{"compound": "InLiO", "space_group": "Pma2, No. 28", "method": "optB88-vdW", "average volume per atom [A^3/atom]": 16}
{"compound": "AuCu6", "space_group": "R-3m", "system": "-1.5% uniaxial strain along [0001]", "method": "PBEsol", "D(E) averaged from about 0.2 eV below to about 0.2 eV above EF [states/eV per atom]": 0.303, "E(ε) − E(0) [meV atom⁻¹]": 1.621}
{"compound": "cubic perovskite PbSnO3", "lab value": "PbSnO3 (Fd-3m): band gap 2.8 eV (powder, UV-vis diffuse reflectance)", "method": "SCAN", "calculated Eg [eV]": 2.2}
{"compound": "AgP2", "space_group": "P21/c", "method": "rSCAN", "calculated minimum direct band gap [eV]": 0.898}
{"compound": "ordered Ge0.2Si0.8C", "space_group": "I-4, No. 82", "system": "-3% uniaxial deformation along [110]", "method": "GFN1-xTB (tight binding)", "average volume per atom [A^3/atom]": 11}
{"compound": "ordered WS0.5Se1.5", "space_group": "P3m1, No. 156", "system": "-1.5% uniaxial deformation along [1-100]", "method": "GW (G₀W₀@PBE)", "calculated minimum direct band gap [eV]": 1.857}
{"compound": "AlB3Sb4", "space_group": "P-43m, No. 215", "method": "PBEsol", "calculated Eg [eV]": 0.0}
{"compound": "GaCl2", "space_group": "Pnna, No. 52", "system": "(001) in-plane biaxial strain of +3%, no out-of-plane cell relaxation", "method": "PBEsol", "E(ε) − E(0) [meV atom⁻¹]": 3.109, "mean in-plane normal stress in the tension-positive convention [GPa]": 0.502, "hole effective mass (harmonic mean over directions) [m0]": 2.030}
{"compound": "orthorhombic perovskite BaPbO3", "system": "[100] axis strained by -1.5%, remaining dimensions unchanged", "method": "PBE", "E(ε) − E(0) [meV atom⁻¹]": 2.190, "tension-positive uniaxial stress [GPa]": -2.703}
{"compound": "Mg2YPO6", "space_group": "Cc, No. 9", "method": "MACE-MPA-0 (machine-learned potential)", "minimum optical phonon frequency ω_min at the Γ point (imaginary modes negative) [cm^-1]": 92.47}
{"compound": "Sb2Se2Te", "system": "sheet, +1.6% biaxial strain in its plane", "method": "HSE06@PBE", "remark": "doubtful", "electron affinity [eV]": 4.7}
{"compound": "Cs2SnI6 double perovskite", "lab value": "a = 11.534 Å (10 K, time-of-flight neutron powder diffraction)", "method": "PBEsol", "a-axis length [Å]": 11.55, "mass density [g/cm³]": 4.933, "mean nearest-neighbour distance [Å]": 3.142}